Simulation summary

When Mo2Zn2C (#194) is calculated with DFT (PBEsol), the atomic volume is 14 Å^3/atom.
We ran hybrid DFT (HSE06) on YPdAl5 (#123) and found that its atomic volume is 18 Å^3/atom.
When C6H12N2O4 (P-1) is measured, the volume is 8.17 Å³/atom (120 K, diffraction). When C6H12N2O4 (#2) is calculated with r2SCAN+D3(BJ), the atomic volume is 8 Å^3/atom.
Experimentally, C10H8Br2Fe (P21) at ambient pressure has a volume of 11.53 Å³/atom (100 K, diffraction). When C10H8Br2Fe (#4) (at 2 GPa) is calculated with PET-OMat-S+D3(BJ) (machine-learned potential), the atomic volume is 10 Å^3/atom.
Experimentally, C5H10N10O2 (P-1) at ambient pressure has a volume of 10.41 Å³/atom (100 K, diffraction). We ran rVV10 on C5H10N10O2 (#2) (at 0.5 GPa) (remark: doubtful: the cell isn't fully relaxed) and found that its atomic volume is 10 Å^3/atom.
When Mg3VIr4 (#166) is calculated with DFT (r2SCAN), the atomic volume is 14 Å^3/atom.
When ordered MoReS2.5Te1.5 (#156) is calculated with rVV10, the atomic volume is 21 Å^3/atom.
We ran DFT (r2SCAN) on LaHf5N4 (C2/m) and found that its atomic volume is 15 Å^3/atom.
We ran DFT (PBEsol) on La3CeCu2O8 (#38) and found that its atomic volume is 14 Å^3/atom.
We ran SCAN+rVV10 on MnInGe (#107) and found that its atomic volume is 18 Å^3/atom.
We ran DFT (PBEsol) on Fe5BiSe4 (#71) (remark: not the ground state; doubtful: it relaxed to a cell whose proportions differ from the given one's by over 8%) and found that its atomic volume is 16 Å^3/atom.
When CeFe2Mg3 (#191) is calculated with DFT (r2SCAN) (remark: doubtful), the atomic volume is 21 Å^3/atom.
When RhNi2Cu2Al5 (#99) is calculated with DFT (PBEsol), the atomic volume is 12 Å^3/atom.
When Cr5Co3 (#65) is calculated with DFT (PBEsol), the atomic volume is 11 Å^3/atom.
In the lab, PbSnO3 (Fd-3m) shows a volume of 15.39 Å³/atom (diffraction). When lead metastannate (PbSnO3) (#148) is calculated with DFT (PBEsol), the atomic volume is 16 Å^3/atom.
When AuCd4 (I4/m) is calculated with DFT (r2SCAN), the atomic volume is 20 Å^3/atom.